When zirconium diselenide [P-3m1] is calculated with GFN1-xTB (tight binding) (remark: doubtful: it relaxed to a cell whose proportions differ from the given one's by over 8%), the lowest optical phonon at the zone centre (negative if imaginary) is 127.2 cm⁻¹.
When AlB₅P₆ [Cm] is calculated with HSE06@PBE, the computed band gap is 1.72 eV.
We ran SevenNet-0 (machine-learned potential) on CdB₂HfO₆ [R-3] (at 1.5 GPa) and found that its volume is 11.0 Å³/atom.
When cubic perovskite potassium zinc fluoride is calculated with RPBE, the volume is 14.7 Å³/atom. In the lab, KZnF3 (Pm-3m) shows a volume of 13.29 Å³/atom (diffraction).
We ran PBE on ordered Ge₁.₅Si₁.₅N₄ [Pm] (-1% uniaxial deformation along [001]) and found that its longest distance from N to its first shell of neighbours is 1.863 Å and its mean transverse strain is 0.285 %.
We ran PBE on EuSrSe2 [P4/mmm] and found that its magnetic moment is 1.75 μB/atom.
When ordered GaSb₀.₇₅P₀.₂₅ [P-43m] is calculated with PBEsol (remark: doubtful), the density of states within about 0.2 eV of the Fermi level is 0.022 states/eV per atom.
When Zr₃CN₂ [C2/m] (ordering with C2/m symmetry, 56% of pairs unlike) is calculated with PBEsol, the volume is 12.1 Å³/atom.
We ran optB88-vdW on Ti₂PbC MAX phase ((0001) biaxial strain, ε = +1.5%) and found that its computed band gap is 0.00 eV.
When Sr₂TiTaO₆ [P4/mmm] (-3% uniaxial deformation along [100]) is calculated with WC, the volume is 12.3 Å³/atom.
When α-beryllium sulfate is calculated with MACE-MPA-0 (machine-learned potential), the lowest optical phonon at the zone centre (negative if imaginary) is 168.8 cm⁻¹.
When MnRhCd₂ [Fm-3m] (at 3 GPa) is calculated with PBE, the density of states within about 0.2 eV of the Fermi level is 0.624 states/eV per atom, the mean Fermi velocity is 4.574 10⁵ m/s, the spin polarisation near the Fermi level is -28.81 % and the largest spin moment on one atom is 3.678 μB.